First-principles data

| formula | space group | case | method | remark | result | experiment |
|---|---|---|---|---|---|---|
| MnFe6In3GaTiO18 | Pc | - | r²SCAN+U | - | gain of the lowest order found, collinear or not, over the try's own 6.6 meV per magnetic atom; gain of a non-collinear order with the crystal held 7.8 meV per magnetic atom; angle between the nearest spins that lie on no one line 174 °; gain of a non-collinear order over the lowest collinear one 6.6 meV per magnetic atom; gain of a non-coplanar order over the lowest flat or collinear one 0.0 meV per magnetic atom; lead of the lowest order, collinear or not, over parallel spins 170 meV per magnetic atom | - |
| CrZn3P4 | I-42m | - | r²SCAN+rVV10 | - | largest atomic moment 0.95 μB; magnetisation 0.01 T; size of the spin polarisation at Fermi level 52 %; lead of parallel spins over the best other order 18 meV per magnetic atom | - |
| Co6PdPt | P4/mmm | (102) surface plane | r²SCAN | - | work function 4.7 eV | - |
| Sc2SbTe5 | Pm | - | r²SCAN+rVV10 | - | calculated band gap 0.2 eV | - |
| ZnSnWSe5 | P3 | - | r²SCAN+rVV10 | - | net magnetic moment 0.0 μB per atom | - |
| CrTaO4F3 | Cc | - | r²SCAN | - | formation energy -2.6 eV per atom | - |
| Mn2Fe5GaN8 | I4/mmm | (001) surface plane | r²SCAN | - | surface energy 1.0 J/m² | - |
| Sr2Sc2O5 | P-3m1 | - | r²SCAN | - | net magnetic moment 0.0 μB per atom | - |
| Mg3Co2Ru | P-3m1 | (0001) surface | GGA-PBEsol | - | surface energy 1.0 J/m² | - |
| BaRuF5 | P2_12_12_1 | - | r²SCAN+U | the magnetic order is undecided | net magnetic moment 0.1 μB per atom | - |
| HgNb2O6 | Pbcn | - | r²SCAN | - | volume 13 Å³ per atom | - |
| K5Ti6Te12 | C2/m | - | r²SCAN+rVV10 | the magnetic order is undecided | largest atomic moment 0.81 μB; magnetisation 0.08 T; size of the spin polarisation at Fermi level 100 %; lead of parallel spins over the best other order 0.0 meV per magnetic atom | - |
| TaVSbTe6 | P2 | - | r²SCAN+rVV10 | - | density 7.05 g/cm³; energy above competing phases 91 meV/atom; cohesive energy 3.73 eV/atom; states at Fermi level 0.55 per eV per atom | - |
| double perovskite Ca2MnWO6 | - | - | r²SCAN+U | - | density 5.72 g/cm³; energy above competing phases -18 meV/atom | - |
| V3Zn3C | Fd-3m | (100) surface plane | GGA-PBEsol | - | work function 3.7 eV | - |
| CrIr2MoO10 | P1 | (011) surface plane | r²SCAN | - | surface energy 0.9 J/m² | - |
| Ca2CoO4 | Fddd | - | r²SCAN | - | formation energy -2.3 eV per atom | - |
| PdGeAs2 | P2_12_12_1 | - | r²SCAN+rVV10 | - | volume 19 Å³ per atom | - |
| LaTiSbS6 | Pmc2_1 | - | r²SCAN+rVV10 | - | calculated least direct gap 0.61 eV | - |
| Ti3Si | Cmcm | - | r²SCAN | - | density 4.39 g/cm³; cohesive energy 5.15 eV/atom; states at Fermi level 0.824 per eV per atom | - |
| La5Mn3N8 | Pmmm | - | r²SCAN | - | net magnetic moment 0.0 μB per atom | - |
| FeCrTe5 | Cmcm | - | r²SCAN+rVV10 | - | calculated band gap 0.0 eV | - |
| FeNi3 | P6_3/mmc | - | r²SCAN | - | largest atomic moment 3.19 μB; magnetisation 1.41 T; size of the spin polarisation at Fermi level 52 %; lead of parallel spins over the best other order 72 meV per magnetic atom | FeNi3 (Pm-3m): ordered moment = 2.75 μB (for Fe, neutron diffraction); FeNi3 (Cu3Au type, Pm-3m): saturation magnetisation = 1.257 T (ordered, approximate) |
| CuIr3O8 | Immm | - | r²SCAN | - | shear modulus 88.7 GPa; Young's modulus 238 GPa | - |